Simulation summary

Q: What does r²SCANh give for tetragonal perovskite PTO (biaxially strained by +1.5% in the (110) plane)?
A: The calculated band-gap energy is 2.90 eV.

Task: estimate the DFT (LDA) result for hexagonal gallium(III) phosphide (uniaxial [11-20] strain of +0.8%).
Answer: cell volume per atom 20.1 Å³/atom
Experiment gives unstrained GaP (F-43m) a volume of 20.24 Å³/atom (diffraction).

Q: What does TASK give for VSTe (space group P3m1)?
A: The magnetic moment per atom is 0.48 Bohr magnetons per atom.

Task: estimate the optB88-vdW result for Pt3S2Se4 (space group P3m1).
Answer: lowest zone-center optical phonon frequency (negative if imaginary) 24.80 1/cm

Task: estimate the DFT (LDA) result for Al5P2As3 (space group I-4m2) (external pressure of 3 GPa).
Answer: cell volume per atom 20.6 Å³/atom

Q: What does r²SCAN+D3(BJ)-ATM give for Zn2TeSe (space group P-4m2)?
A: The enthalpy of mixing ΔH_mix from the F-43m end members ZnTe and ZnSe is 24.93 meV atom⁻¹.

Q: What does r²SCAN+D4 give for CaAsPN4 (space group Cc)?
A: The average electronic part of the relative permittivity is 4.484 and the mean long-wavelength refractive index is 2.117.

Q: What does LAK give for LaN (space group P63/mmc) (on the lattice of YN)?
A: The D(E) averaged from about 0.2 eV below to about 0.2 eV above EF is 0.163 states/eV per atom and the avg. Fermi velocity vF is 3.469 10⁵ m/s.

Task: estimate the CHGNet 0.3.0 (machine-learned potential) result for the Ni-Pt compound NiPt (space group R-3m) (biaxially strained by +1.5% in the (10-10) plane).
Answer: cell volume per atom 13.7 Å³/atom

Q: What does DFT-PBEsol give for magnesium mercury nitride (Mg2HgN2) (space group I4/mmm)?
A: The formation energy from the elements is -0.36 eV/atom.

Q: What does DFT-PBEsol give for Sn2SiC (space group P3m1) (remark: without LO-TO splitting)?
A: The ω_max(Γ) is 534 1/cm.

Task: estimate the DFT (r2SCAN) result for CdZn2Ge3As6 (space group C2).
Answer: lowest zone-center optical phonon frequency (negative if imaginary) 57.71 1/cm

Q: What does DFT-PBEsol give for indium gallium aluminum arsenide (InGa2AlAs4) (space group Amm2)?
A: The formation energy from the elements is -0.29 eV/atom.

Task: estimate the SevenNet-0 (machine-learned potential) result for Na4H3F (space group I4/mmm) (remark: without LO-TO splitting).
Answer: ω_max(Γ) 757 1/cm

Q: What does optB86b-vdW give for the Hf-Ti-Mn-Al compound Hf2TiMnAl3 (space group P6mm) (uniaxial [11-20] strain of +2%)?
A: The magnetic moment per atom is 0.16 Bohr magnetons per atom.

Q: What does PET-OMat-S (machine-learned potential) give for BeHg4Se2Te3 (space group Imm2)?
A: The polycrystalline shear modulus in the Voigt-Reuss-Hill approximation is 15.83 GPa, the VRH Young's modulus is 42.06 GPa, the νH is 0.329, the longitudinal wave speed cL in a polycrystal is 2.935 km/s, the vt (polycrystal) is 1.483 km/s and the Debye temperature ΘD from the average sound velocity is 157.2 K.